{"formula": "BaSrTi2O6", "sg": "Amm2", "measured": "Ba0.5Sr0.5TiO3 (alloy, Pm-3m): optical gap = 3.96 eV (film)", "xc": "HSEsol", "theoretical band gap [eV]": 3.47}
{"formula": "ordered RuGe0.25Si0.75", "sg": "R3, #146", "xc": "PBE", "theoretical band gap [eV]": 0.17}
{"formula": "Cd5ZnS6", "sg": "R3", "xc": "GLLB-SC", "theoretical band gap [eV]": 2.58}
{"formula": "BaTiO3", "sg": "Amm2", "measured": "BaTiO3 (tetragonal, P4mm): band gap = 3.26 eV (298 K)", "xc": "HSEsol", "theoretical band gap [eV]": 3.81}
{"formula": "ordered SnS0.5Se1.5", "case": "freestanding sheet", "xc": "PBE0@PBE", "theoretical band gap [eV]": 2.11}
{"formula": "ordered Sc0.5In0.5N", "sg": "R-3m, #166", "xc": "RPBE", "theoretical band gap [eV]": 1.09}
{"formula": "Ga3B3N5As", "sg": "Cm", "case": "on the lattice of Al3B3N5As", "xc": "PBEsol", "theoretical band gap [eV]": 0.97}
{"formula": "ordered Ge0.25Si0.75", "sg": "P3m1, #156", "xc": "HSE06", "theoretical band gap [eV]": 1.14}
{"formula": "Si7C3Ge4", "sg": "R3m, #160", "case": "(0001) biaxial strain, ε = -3%", "xc": "r2SCAN", "theoretical band gap [eV]": 0.00}
{"formula": "ordered Ga0.75Al0.25P", "sg": "Pmm2, #25", "case": "ε = -3% along [001], all other strain components zero", "xc": "HSE06@PBE", "theoretical band gap [eV]": 2.00}
{"formula": "GeSb2Se4", "case": "sheet", "xc": "PBE0@PBE", "theoretical band gap [eV]": 0.93}
{"formula": "SnSi5", "sg": "P3m1", "case": "+0.5% biaxial strain in the (0001) plane", "xc": "LDA", "theoretical band gap [eV]": 0.00}
{"formula": "Rb2TeCl3I3", "sg": "R3m, #160", "case": "in the Cs2TeCl3I3 lattice", "xc": "PBE0@PBE", "theoretical band gap [eV]": 3.17}
{"formula": "AlGaO3", "sg": "Pnma", "measured": "AlGaO3 (alloy, R-3c): band gap = 6.45 eV (film, XPS energy-loss onset)", "xc": "LDA", "theoretical band gap [eV]": 2.76}
{"formula": "InCuO", "sg": "Cmme", "xc": "revPBE+D3", "theoretical band gap [eV]": 0.00}
{"formula": "In4N3Cl3", "sg": "Cm, #8", "case": "(001) biaxial strain, ε = +0.5%", "xc": "HSE06@PBE", "remark": "doubtful: the step to a band edge, which was taken from another method's bands, may not hold here", "theoretical band gap [eV]": 0.36}